Relaxed structures from a DFT study of Pb on Ta's site in LiTaO3 (R3c)

They can include metastable forms and reference structures, such as a clean host or a free molecule. Learned potentials proposed many of the starting structures, and made any amorphous part.

A periodic cell (Li16O48PbTa15, charge -1), relaxed in r2SCAN with forces of up to 0.28 eV/Å left:
80
Lattice="5.1374 -8.8982 0 -5.1374 -8.8982 0 -5.1374 -2.9661 -9.201" pbc="T T T"
Li -5.139 -11.852 -9.17
Li -7.687 -7.415 -9.17
Li -2.572 -7.429 -9.172
Li -0.003 -11.856 -9.143
Ta -5.138 -14.832 -8.48
Ta -7.695 -10.369 -8.485
Ta -2.582 -10.378 -8.483
Ta -5.13 -5.944 -8.482
O -4.232 -19.382 -7.6
O -1.637 -11.773 -7.606
O -4.385 -4.44 -7.598
O -4.134 -16.154 -7.52
O -6.784 -15.035 -7.522
O -1.643 -15.039 -7.521
O -4.488 -13.297 -7.526
O -6.7 -11.697 -7.517
O -4.227 -10.58 -7.522
O -7.043 -8.838 -7.528
O -1.924 -8.848 -7.529
O -4.134 -7.274 -7.521
Li -2.551 -13.379 -6.854
Li -5.136 -8.897 -6.868
Li -0.027 -8.891 -6.842
Li -2.548 -4.431 -6.85
Ta -2.578 -16.318 -6.174
Ta -5.127 -11.877 -6.174
Pb 0.002 -11.863 -6.164
Ta -2.565 -7.406 -6.172
O -3.57 -17.652 -5.222
O -3.252 -14.811 -5.217
O -1.061 -13.373 -5.2
O -6.094 -13.209 -5.211
O -3.479 -12.062 -5.215
O -5.765 -10.333 -5.218
O -0.773 -10.193 -5.194
O -3.571 -8.727 -5.211
O -6.067 -7.628 -5.211
O -0.924 -7.575 -5.212
O -3.22 -5.875 -5.225
O -3.306 -3.13 -5.189
Li -5.135 -5.958 -4.553
Li -2.589 -10.358 -4.538
Li 2.591 -10.363 -4.548
Li 0.005 -5.932 -4.535
Ta -2.535 -13.352 -3.89
Ta -5.139 -8.899 -3.885
Ta -0.018 -8.922 -3.887
Ta -2.576 -4.417 -3.885
O -1.648 -18.01 -2.926
O -1.586 -14.681 -2.874
O -4.219 -13.558 -2.932
O 0.916 -13.543 -2.927
O -1.91 -11.814 -2.926
O -4.125 -10.218 -2.925
O 1.003 -10.234 -2.926
O -1.646 -9.08 -2.875
O -4.494 -7.36 -2.931
O 0.652 -7.368 -2.933
O -1.563 -5.781 -2.932
O -1.892 -2.932 -2.876
Li 0.002 -11.865 -2.258
Li -2.563 -7.396 -2.255
Li 2.554 -7.418 -2.253
Li 0.02 -2.976 -2.254
Ta 0.001 -14.836 -1.578
Ta -2.567 -10.38 -1.575
Ta 2.573 -10.386 -1.575
Ta 0 -5.932 -1.616
O -3.568 -11.728 -0.65
O 1.908 -8.843 -0.652
O -3.47 -6.123 -0.651
O -0.998 -16.154 -0.625
O -0.639 -13.295 -0.618
O 1.567 -11.705 -0.613
O -0.921 -10.587 -0.61
O -3.214 -8.852 -0.623
O -1.002 -7.256 -0.634
O 1.646 -6.144 -0.631
O -0.639 -4.406 -0.631
O -0.921 -1.688 -0.618

A periodic cell (Li16O48PbTa15, charge +1), relaxed in r2SCAN with forces of up to 0.13 eV/Å left:
80
Lattice="5.1374 -8.8982 0 -5.1374 -8.8982 0 -5.1374 -2.9661 -9.201" pbc="T T T"
Li -2.634 -16.35 -9.124
Li -7.707 -16.213 -9.133
Li -5.123 -11.854 -9.129
Ta -2.548 -10.317 -8.624
Ta -5.292 -6.017 -8.616
Ta -5.108 -14.836 -8.462
Ta -7.706 -10.383 -8.412
O -0.158 -12.826 -7.902
O -1.508 -12.114 -7.677
O -4.125 -16.174 -7.507
O -1.702 -15.058 -7.516
O -6.771 -15.039 -7.522
O -4.454 -13.342 -7.481
O -6.625 -11.692 -7.506
O -4.042 -10.7 -7.497
O -1.932 -8.864 -7.534
O -7.009 -8.842 -7.487
O -4.161 -7.116 -7.514
O -4.169 -19.354 -7.43
Li -5.097 -8.897 -6.862
Li -0.021 -8.851 -6.879
Li -2.568 -13.471 -6.723
Li -7.433 -13.331 -6.695
Ta -2.573 -16.343 -6.152
Ta -5.06 -11.891 -6.155
Ta -2.566 -7.395 -6.19
Pb 0.046 -11.768 -5.964
O -3.201 -3.205 -5.283
O -3.595 -17.655 -5.198
O -3.207 -14.812 -5.165
O -6.054 -13.231 -5.198
O -3.436 -12.089 -5.169
O -5.706 -10.343 -5.227
O -0.887 -10.132 -5.183
O -3.589 -8.709 -5.248
O -6.063 -7.616 -5.191
O -0.935 -7.547 -5.195
O -3.22 -5.861 -5.244
O -1.016 -13.335 -5.13
Li -5.091 -14.828 -4.616
Li -7.622 -10.391 -4.599
Li -5.112 -5.964 -4.56
Li -2.669 -10.365 -4.534
Ta -5.127 -8.884 -3.889
Ta -0.05 -8.887 -3.894
Ta -2.551 -4.473 -3.875
Ta -2.534 -13.368 -3.824
O -1.653 -18.027 -2.969
O 0.952 -10.273 -2.99
O -1.939 -2.931 -2.963
O 0.93 -13.56 -2.92
O -4.101 -10.177 -2.893
O -4.483 -7.367 -2.901
O 0.676 -7.356 -2.904
O -1.55 -5.813 -2.895
O -1.579 -14.701 -2.83
O -4.209 -13.527 -2.845
O -1.924 -11.819 -2.845
O -1.63 -9.042 -2.822
Li -2.542 -16.359 -2.402
Li -5.175 -11.795 -2.389
Li -0.017 -11.888 -2.208
Li -2.59 -7.411 -2.176
Ta -0.013 -5.996 -1.651
Ta 0.036 -14.818 -1.565
Ta 2.49 -10.398 -1.65
Ta -2.524 -10.352 -1.545
O -0.961 -1.806 -0.833
O 1.922 -8.831 -0.7
O -0.932 -16.206 -0.599
O -0.64 -13.312 -0.602
O 1.544 -11.726 -0.642
O -0.893 -10.579 -0.584
O -3.174 -8.811 -0.585
O -0.959 -7.231 -0.572
O -3.463 -6.139 -0.601
O 1.667 -6.127 -0.572
O -0.691 -4.437 -0.594
O -3.597 -11.553 -0.466
Li -5.106 -8.99 -0.46

A periodic cell (Li16O48PbTa15, charge +3), relaxed in r2SCAN with forces of up to 0.24 eV/Å left:
80
Lattice="5.1374 -8.8982 0 -5.1374 -8.8982 0 -5.1374 -2.9661 -9.201" pbc="T T T"
Li -2.695 -16.355 -9.152
Li -7.634 -16.2 -9.128
Li -5.134 -11.867 -9.086
O -0.525 -12.599 -8.584
Ta -2.605 -10.223 -8.617
Ta -5.216 -6.275 -8.6
Ta -5.102 -14.827 -8.434
Ta -7.684 -10.416 -8.419
O -1.571 -12.023 -7.754
O -4.2 -19.505 -7.458
O -4.091 -16.163 -7.499
O -6.771 -15.055 -7.491
O -1.585 -15.043 -7.45
O -4.451 -13.326 -7.458
O -6.635 -11.708 -7.474
O -4.095 -10.647 -7.49
O -7.029 -8.873 -7.464
O -1.892 -8.874 -7.483
O -4.131 -7.303 -7.472
Li -5.108 -17.793 -6.985
Li -5.113 -8.988 -6.814
Li -2.554 -13.493 -6.739
Li -7.4 -13.352 -6.641
Ta -5.037 -11.881 -6.154
Ta -2.562 -16.349 -6.143
Ta -2.544 -7.387 -6.138
Pb 0.041 -11.783 -5.975
O -3.587 -17.67 -5.188
O -3.195 -14.808 -5.181
O -0.998 -13.352 -5.214
O -3.408 -12.072 -5.174
O -5.697 -10.335 -5.204
O -0.875 -10.154 -5.162
O -3.542 -8.705 -5.158
O -3.19 -5.841 -5.227
O -3.22 -3.16 -5.177
O -6.047 -13.176 -5.138
O -6.068 -7.635 -5.135
O -0.902 -7.516 -5.148
Li -7.605 -10.331 -4.73
Li -5.073 -14.773 -4.634
Li -2.644 -10.374 -4.48
Li -5.099 -5.945 -4.545
Ta -5.107 -8.893 -3.893
Ta -0.096 -8.868 -3.939
Ta -2.536 -13.374 -3.842
Ta -2.521 -4.412 -3.818
O 0.923 -10.283 -2.953
O -1.604 -18.068 -2.856
O -1.53 -14.675 -2.879
O -4.201 -13.588 -2.885
O 0.949 -13.55 -2.9
O 0.73 -7.416 -2.874
O -1.546 -5.835 -2.899
O -1.947 -11.834 -2.837
O -4.124 -10.195 -2.833
O -1.627 -9.077 -2.813
O -4.502 -7.424 -2.798
O -1.863 -2.952 -2.756
Li -5.07 -11.87 -2.632
Li -2.455 -16.333 -2.458
Li -0.066 -11.912 -2.18
Li -2.599 -7.427 -2.185
Ta 2.343 -10.343 -1.693
Ta -0.01 -6.086 -1.702
Ta 0.036 -14.777 -1.553
Ta -2.529 -10.371 -1.524
Li -5.025 -8.716 -1.025
O 1.904 -8.822 -0.661
O -1.015 -16.125 -0.624
O -0.633 -13.277 -0.586
O 1.55 -11.707 -0.603
O -0.908 -10.592 -0.554
O -3.167 -8.827 -0.592
O -0.971 -7.264 -0.569
O -3.494 -6.16 -0.553
O 1.624 -6.037 -0.555
O -0.749 -4.499 -0.613
O -3.644 -11.582 -0.423
O -1.022 -1.663 -0.429

A periodic cell (Li16O48PbTa15, atomic moments summing to 0.9 μB), relaxed in r2SCAN with forces of up to 0.24 eV/Å left:
80
Lattice="5.1374 -8.8982 0 -5.1374 -8.8982 0 -5.1374 -2.9661 -9.201" pbc="T T T"
Li -5.137 -11.86 -9.17
Li -0.003 -11.86 -9.157
Li -7.692 -7.412 -9.169
Li -2.567 -7.426 -9.176
Ta -5.136 -14.83 -8.481
Ta -7.686 -10.369 -8.492
Ta -2.586 -10.377 -8.488
Ta -5.128 -5.949 -8.49
O -4.24 -19.375 -7.606
O -1.638 -11.784 -7.612
O -4.374 -4.433 -7.605
O -4.12 -16.143 -7.518
O -6.78 -15.048 -7.518
O -1.629 -15.032 -7.509
O -4.499 -13.291 -7.524
O -6.713 -11.694 -7.505
O -4.228 -10.581 -7.521
O -1.921 -8.861 -7.519
O -7.043 -8.838 -7.529
O -4.129 -7.276 -7.524
Li -2.571 -13.375 -6.864
Li -5.136 -8.897 -6.87
Li -0.015 -8.874 -6.855
Li -2.539 -4.446 -6.854
Ta -2.571 -16.328 -6.174
Ta -5.123 -11.867 -6.174
Pb 0.001 -11.864 -6.202
Ta -2.576 -7.408 -6.175
O -3.575 -17.652 -5.221
O -3.23 -14.801 -5.214
O -1.055 -13.37 -5.208
O -6.111 -13.201 -5.21
O -3.478 -12.067 -5.213
O -5.766 -10.331 -5.216
O -0.779 -10.194 -5.203
O -3.573 -8.727 -5.21
O -6.064 -7.628 -5.21
O -0.923 -7.593 -5.211
O -3.215 -5.873 -5.223
O -3.314 -3.128 -5.191
Li -2.541 -19.254 -4.552
Li -5.126 -5.963 -4.555
Li -2.6 -10.361 -4.542
Li 0.009 -5.93 -4.544
Ta -2.561 -13.343 -3.87
Ta -5.139 -8.899 -3.879
Ta -0.008 -8.897 -3.869
Ta -2.567 -4.439 -3.864
O -1.652 -18.016 -2.925
O -1.595 -14.67 -2.871
O -4.233 -13.557 -2.928
O 0.913 -13.54 -2.932
O -1.905 -11.81 -2.933
O -4.12 -10.216 -2.923
O 0.999 -10.239 -2.932
O -1.637 -9.079 -2.873
O -4.5 -7.354 -2.931
O 0.659 -7.357 -2.93
O -1.559 -5.793 -2.926
O -1.894 -2.939 -2.877
Li -2.568 -7.401 -2.256
Li 2.559 -7.42 -2.254
Li 0.016 -2.971 -2.254
Li 0.001 -11.866 -2.247
Ta -0.009 -14.84 -1.579
Ta -2.568 -10.369 -1.576
Ta 2.582 -10.394 -1.576
Ta -0.001 -5.935 -1.6
O -3.571 -11.729 -0.654
O 1.91 -8.845 -0.652
O -1.003 -16.155 -0.623
O -0.635 -13.299 -0.615
O 1.564 -11.702 -0.614
O -0.927 -10.59 -0.607
O -3.213 -8.848 -0.62
O -1 -7.262 -0.629
O -3.469 -6.124 -0.648
O 1.647 -6.143 -0.629
O -0.643 -4.406 -0.628
O -0.921 -1.692 -0.614

A periodic cell (Li16O48PbTa15, charge +2, atomic moments summing to 0.9 μB), relaxed in r2SCAN with forces of up to 0.59 eV/Å left:
80
Lattice="5.1374 -8.8982 0 -5.1374 -8.8982 0 -5.1374 -2.9661 -9.201" pbc="T T T"
Li -2.664 -16.372 -9.12
Li -7.68 -16.186 -9.135
Li -5.118 -11.877 -9.094
Ta -2.581 -10.251 -8.625
Ta -5.287 -6.115 -8.649
Ta -5.101 -14.837 -8.454
Ta -7.699 -10.412 -8.419
O -0.386 -12.66 -8.179
O -1.573 -12.06 -7.668
O -4.116 -16.177 -7.507
O -1.674 -15.053 -7.515
O -6.763 -15.04 -7.512
O -4.445 -13.333 -7.486
O -6.62 -11.707 -7.506
O -4.066 -10.67 -7.505
O -7.028 -8.861 -7.491
O -1.909 -8.855 -7.518
O -4.149 -7.149 -7.512
O -4.176 -19.448 -7.422
Li -5.135 -17.773 -6.897
Li -5.11 -8.912 -6.834
Li -2.58 -13.493 -6.711
Li -7.408 -13.339 -6.688
Ta -2.566 -16.352 -6.157
Ta -5.05 -11.888 -6.157
Ta -2.557 -7.388 -6.178
Pb 0.064 -11.764 -5.908
O -3.18 -3.192 -5.255
O -3.594 -17.665 -5.206
O -3.194 -14.813 -5.176
O -1.003 -13.351 -5.193
O -6.043 -13.22 -5.189
O -3.418 -12.086 -5.182
O -5.699 -10.342 -5.228
O -0.887 -10.127 -5.182
O -3.575 -8.705 -5.235
O -6.057 -7.629 -5.196
O -0.924 -7.54 -5.173
O -3.208 -5.852 -5.239
Li -5.077 -14.813 -4.649
Li -7.599 -10.366 -4.623
Li -5.11 -5.972 -4.555
Li -2.665 -10.364 -4.525
Ta -5.116 -8.89 -3.896
Ta -0.058 -8.88 -3.905
Ta -2.534 -4.473 -3.862
Ta -2.544 -13.371 -3.831
O -1.636 -18.042 -2.952
O 0.961 -10.281 -2.984
O -1.556 -14.688 -2.859
O 0.945 -13.555 -2.917
O -4.204 -13.55 -2.862
O -1.919 -11.825 -2.859
O -4.095 -10.18 -2.888
O -4.493 -7.381 -2.881
O 0.717 -7.387 -2.889
O -1.543 -5.84 -2.903
O -1.902 -2.949 -2.918
O -1.619 -9.054 -2.822
Li -2.49 -16.353 -2.424
Li -5.125 -11.808 -2.448
Li -0.027 -11.901 -2.193
Li -2.604 -7.435 -2.184
Ta 2.458 -10.403 -1.667
Ta -0.016 -6.05 -1.682
Ta 0.037 -14.805 -1.562
Ta -2.515 -10.368 -1.542
O -0.938 -1.83 -0.81
Li -5.087 -8.904 -0.721
O 1.972 -8.858 -0.658
O -0.962 -16.175 -0.605
O -0.636 -13.298 -0.605
O 1.55 -11.731 -0.635
O -0.885 -10.586 -0.584
O -3.169 -8.823 -0.597
O -0.956 -7.258 -0.574
O -3.475 -6.161 -0.586
O 1.654 -6.087 -0.581
O -0.711 -4.49 -0.598
O -3.6 -11.567 -0.464

A periodic cell (Li16O48PbTa15, charge -3), relaxed in r2SCAN with forces of up to 0.15 eV/Å left:
80
Lattice="5.1374 -8.8982 0 -5.1374 -8.8982 0 -5.1374 -2.9661 -9.201" pbc="T T T"
Li -5.152 -11.832 -9.198
Li -7.667 -7.416 -9.192
Li -2.586 -7.445 -9.197
Li 0.002 -11.863 -8.954
Ta -5.139 -14.832 -8.49
Ta -7.701 -10.366 -8.491
Ta -2.587 -10.386 -8.489
Ta -5.125 -5.942 -8.492
O -4.223 -19.324 -7.703
O -1.704 -11.789 -7.696
O -4.34 -4.482 -7.702
O -4.465 -13.302 -7.553
O -4.152 -16.173 -7.545
O -1.671 -15.059 -7.54
O -6.792 -15.012 -7.546
O -6.675 -11.713 -7.538
O -4.233 -10.569 -7.532
O -7.039 -8.846 -7.533
O -1.929 -8.819 -7.543
O -4.143 -7.279 -7.528
Li -2.507 -13.347 -6.857
Li -5.139 -8.896 -6.907
Li -0.03 -8.948 -6.861
Li -2.59 -4.397 -6.856
Ta -2.611 -16.292 -6.18
Ta -5.133 -11.914 -6.182
Ta -2.535 -7.388 -6.18
Pb 0.003 -11.869 -5.969
O -3.592 -17.669 -5.257
O -3.455 -12.072 -5.252
O -3.23 -5.85 -5.258
O -3.376 -14.878 -5.2
O -1.212 -13.652 -5.196
O -5.982 -13.276 -5.202
O -5.729 -10.346 -5.219
O -0.94 -9.937 -5.185
O -3.581 -8.688 -5.214
O -6.098 -7.657 -5.215
O -0.929 -7.446 -5.194
O -2.989 -3.117 -5.187
Li -2.519 -19.205 -4.571
Li -2.652 -10.372 -4.569
Li -5.1 -6.004 -4.57
Li -0.004 -5.93 -4.44
Ta -2.539 -13.387 -3.9
Ta -5.14 -8.899 -3.906
Ta -0.047 -8.904 -3.901
Ta -2.551 -4.403 -3.896
O -1.652 -18.022 -2.951
O 0.892 -13.521 -2.989
O -1.884 -11.811 -2.985
O 0.993 -10.261 -2.982
O -4.115 -10.217 -2.952
O -4.504 -7.35 -2.958
O -4.253 -13.56 -2.943
O 0.664 -7.342 -2.934
O -1.542 -5.8 -2.942
O -1.63 -14.692 -2.798
O -1.632 -9.04 -2.796
O -1.867 -2.965 -2.795
Li 0 -11.863 -2.281
Li -2.541 -7.36 -2.22
Li 2.514 -7.419 -2.22
Li 0.036 -3.009 -2.222
Ta -0.005 -14.841 -1.591
Ta -2.57 -10.374 -1.593
Ta 2.572 -10.386 -1.591
Ta 0.001 -5.934 -1.633
O -3.574 -11.759 -0.712
O 1.882 -8.822 -0.712
O -1.004 -7.261 -0.657
O -3.441 -6.111 -0.713
O 1.649 -6.133 -0.651
O -0.976 -16.149 -0.623
O -0.628 -13.292 -0.63
O 1.554 -11.699 -0.626
O -0.923 -10.603 -0.624
O -3.222 -8.878 -0.625
O -0.648 -4.408 -0.647
O -0.943 -1.672 -0.617

A periodic cell (Li16O48PbTa15, charge -2, atomic moments summing to 0.9 μB), relaxed in r2SCAN with forces of up to 0.50 eV/Å left:
80
Lattice="5.1374 -8.8982 0 -5.1374 -8.8982 0 -5.1374 -2.9661 -9.201" pbc="T T T"
Li -5.146 -11.843 -9.182
Li -7.673 -7.42 -9.178
Li -2.579 -7.444 -9.183
Li 0 -11.861 -9.048
Ta -5.135 -14.837 -8.482
Ta -7.698 -10.368 -8.484
Ta -2.584 -10.387 -8.479
Ta -5.124 -5.949 -8.486
O -4.227 -19.343 -7.664
O -1.682 -11.79 -7.658
O -4.349 -4.471 -7.658
O -4.138 -16.165 -7.53
O -1.651 -15.051 -7.524
O -6.785 -15.029 -7.529
O -4.475 -13.303 -7.535
O -6.69 -11.707 -7.524
O -4.234 -10.577 -7.529
O -7.037 -8.844 -7.531
O -1.924 -8.84 -7.532
O -4.135 -7.283 -7.523
Li -2.531 -13.363 -6.851
Li -5.136 -8.899 -6.891
Li -0.03 -8.923 -6.842
Li -2.564 -4.413 -6.841
Ta -2.591 -16.309 -6.177
Ta -5.128 -11.899 -6.172
Ta -2.548 -7.402 -6.171
Pb 0.005 -11.863 -6.063
O -3.579 -17.663 -5.235
O -3.304 -14.848 -5.204
O -1.132 -13.512 -5.193
O -6.042 -13.243 -5.206
O -3.465 -12.07 -5.23
O -5.748 -10.344 -5.215
O -0.855 -10.072 -5.184
O -3.572 -8.713 -5.208
O -6.079 -7.645 -5.209
O -0.924 -7.521 -5.201
O -3.225 -5.868 -5.237
O -3.146 -3.125 -5.182
Li -7.664 -10.342 -4.555
Li -5.117 -5.987 -4.556
Li -2.613 -10.368 -4.544
Li 0.004 -5.932 -4.485
Ta -2.531 -13.368 -3.888
Ta -5.135 -8.906 -3.896
Ta -0.028 -8.925 -3.892
Ta -2.566 -4.41 -3.883
O 0.905 -13.537 -2.952
O -1.647 -18.023 -2.936
O -4.233 -13.564 -2.939
O -1.894 -11.815 -2.95
O 1.003 -10.251 -2.948
O -4.116 -10.222 -2.936
O -4.498 -7.36 -2.941
O 0.659 -7.363 -2.935
O -1.548 -5.794 -2.944
O -1.605 -14.693 -2.833
O -1.636 -9.063 -2.83
O -1.874 -2.955 -2.83
Li 0.005 -11.868 -2.257
Li -2.547 -7.375 -2.233
Li 2.531 -7.42 -2.229
Li 0.033 -2.998 -2.233
Ta 0.002 -14.846 -1.577
Ta -2.568 -10.379 -1.58
Ta 2.579 -10.389 -1.577
Ta 0 -5.936 -1.621
O -3.569 -11.751 -0.684
O 1.893 -8.834 -0.685
O -3.449 -6.119 -0.688
O -0.986 -16.16 -0.622
O -0.631 -13.299 -0.62
O 1.562 -11.704 -0.616
O -0.921 -10.6 -0.613
O -3.218 -8.869 -0.62
O -1.004 -7.263 -0.649
O 1.651 -6.143 -0.645
O -0.642 -4.412 -0.641
O -0.927 -1.681 -0.614

A periodic cell (Li16O48PbTa15, charge +1), relaxed in r2SCAN with forces of up to 0.28 eV/Å left:
80
Lattice="5.1374 -8.8982 0 -5.1374 -8.8982 0 -5.1374 -2.9661 -9.201" pbc="T T T"
Li -2.58 -16.273 -9.196
Li -5.138 -11.83 -9.191
Li -0.064 -11.836 -9.106
Ta -5.147 -14.8 -8.505
Ta -2.597 -10.37 -8.481
Ta -7.718 -10.349 -8.458
Ta -5.12 -5.931 -8.488
O -4.105 -16.128 -7.551
O -4.497 -13.273 -7.564
O -1.607 -11.742 -7.563
O -4.098 -7.282 -7.56
O -4.35 -4.463 -7.597
O -4.252 -19.363 -7.513
O -6.749 -15.06 -7.494
O -1.618 -15.071 -7.505
O -6.724 -11.704 -7.531
O -4.232 -10.573 -7.513
O -7.029 -8.859 -7.472
O -1.898 -8.876 -7.513
Li -5.14 -17.673 -7.018
Li -2.562 -13.358 -7.009
Li -5.1 -8.896 -6.872
Li -2.526 -4.467 -6.835
Ta -2.596 -16.385 -6.207
Ta -5.176 -11.868 -6.201
Pb 0.012 -11.94 -6.165
Ta -2.59 -7.423 -6.2
O -1.065 -13.481 -5.282
O -3.506 -12.119 -5.256
O -3.656 -8.715 -5.267
O -3.661 -17.696 -5.248
O -3.331 -14.866 -5.188
O -6.115 -13.219 -5.24
O -5.77 -10.35 -5.195
O -0.955 -7.824 -5.219
O -6.127 -7.626 -5.168
O -3.161 -5.897 -5.214
O -3.329 -3.118 -5.161
Li -2.938 -10.386 -4.647
Li -5.074 -5.97 -4.55
Li -0.115 -5.971 -4.583
O -1.092 -10.753 -4.494
Li 2.572 -10.358 -4.534
Ta -2.598 -13.49 -4.066
Ta -5.168 -8.867 -3.879
Ta -2.542 -4.401 -3.873
Ta 0.009 -8.844 -3.765
O -1.573 -11.608 -3.365
O -4.051 -10.204 -2.986
O -1.482 -5.775 -2.966
O -1.642 -17.999 -2.9
O -1.58 -14.598 -2.871
O 0.961 -13.563 -2.919
O -4.139 -13.511 -2.881
O 1.041 -10.211 -2.909
O 0.705 -7.363 -2.892
O -4.499 -7.347 -2.931
O -1.859 -2.925 -2.865
O -1.611 -8.947 -2.748
Li -5.061 -11.838 -2.278
Li -2.557 -7.273 -2.262
Li 0.132 -11.863 -2.236
Li 2.606 -7.386 -2.179
Ta -0.009 -14.819 -1.576
Ta 2.597 -10.379 -1.562
Ta -2.597 -10.251 -1.561
Ta 0 -5.874 -1.572
O -3.542 -11.704 -0.727
O -1.014 -16.141 -0.635
O -0.643 -13.273 -0.639
O 1.565 -11.699 -0.632
O -0.943 -10.6 -0.647
O -3.278 -8.84 -0.569
O 1.926 -8.845 -0.621
O -1.023 -7.204 -0.603
O -3.487 -6.127 -0.611
O 1.649 -6.135 -0.614
O -0.662 -4.382 -0.624
O -0.9 -1.669 -0.59
Li -2.57 -13.334 -0.018

A periodic cell (Li16O48PbTa15, charge +3), relaxed in r2SCAN with forces of up to 0.10 eV/Å left:
80
Lattice="5.1374 -8.8982 0 -5.1374 -8.8982 0 -5.1374 -2.9661 -9.201" pbc="T T T"
Li -7.626 -16.358 -9.191
Li -5.14 -11.852 -9.176
Li -0.117 -11.786 -9.184
Ta -4.927 -5.882 -8.562
Ta -5.15 -14.802 -8.509
Ta -2.626 -10.337 -8.503
Ta -7.721 -10.286 -8.436
O -4.563 -13.224 -7.616
O -1.575 -11.685 -7.608
O -4.245 -4.407 -7.637
O -4.237 -19.269 -7.512
O -3.998 -16.045 -7.531
O -6.723 -15.09 -7.476
O -6.753 -11.646 -7.493
O -4.234 -10.551 -7.503
O -1.922 -8.843 -7.543
O -7.022 -8.742 -7.503
O -4.13 -7.258 -7.497
Li -5.175 -17.616 -7.084
Li -2.718 -13.139 -7.089
O -1.45 -14.617 -6.946
Li -5.109 -8.869 -6.847
Li -2.472 -4.481 -6.795
Pb 0.032 -11.911 -6.259
Ta -5.201 -11.855 -6.211
Ta -2.59 -7.452 -6.175
Ta -2.629 -16.437 -6.103
O -1.086 -13.845 -5.716
O -3.466 -12.174 -5.339
O -3.63 -17.74 -5.194
O -6.119 -13.206 -5.234
O -5.758 -10.366 -5.161
O -3.634 -8.739 -5.229
O -0.927 -7.857 -5.222
O -3.129 -5.917 -5.189
O -3.379 -3.144 -5.151
O -3.41 -14.931 -5.1
O -6.129 -7.682 -5.131
Li -2.907 -10.426 -4.698
O -1.062 -10.842 -4.612
Li -0.204 -6.021 -4.605
Li 2.584 -10.415 -4.473
Li -5.034 -6.073 -4.525
Ta -2.723 -13.507 -4.037
Ta -5.155 -8.903 -3.851
Ta -2.55 -4.404 -3.871
Ta 0.018 -8.857 -3.746
O -1.46 -11.801 -3.547
O -1.53 -14.551 -2.978
O -4.037 -10.27 -2.951
O -1.617 -18.021 -2.85
O 0.963 -13.575 -2.924
O -4.148 -13.467 -2.852
O 1.031 -10.219 -2.883
O -4.489 -7.368 -2.925
O 0.655 -7.375 -2.852
O -1.475 -5.749 -2.927
O -1.879 -2.914 -2.869
O -1.644 -9.012 -2.786
Li 0.122 -11.882 -2.266
Li -5.119 -11.81 -2.343
Li -2.579 -7.261 -2.289
Li 2.6 -7.39 -2.198
Ta -0.011 -14.818 -1.601
Ta 2.582 -10.38 -1.538
Ta -2.601 -10.181 -1.542
Ta -0.052 -5.869 -1.509
O -1.055 -16.114 -0.685
O -3.518 -11.735 -0.676
O -0.966 -10.624 -0.668
O -0.621 -13.289 -0.62
O 1.562 -11.709 -0.625
O 1.914 -8.845 -0.604
O -1.018 -7.215 -0.584
O -3.486 -6.136 -0.637
O 1.639 -6.102 -0.629
O -3.28 -8.81 -0.545
O -0.699 -4.382 -0.504
O -0.933 -1.711 -0.512
Li 2.482 -13.35 -0.119
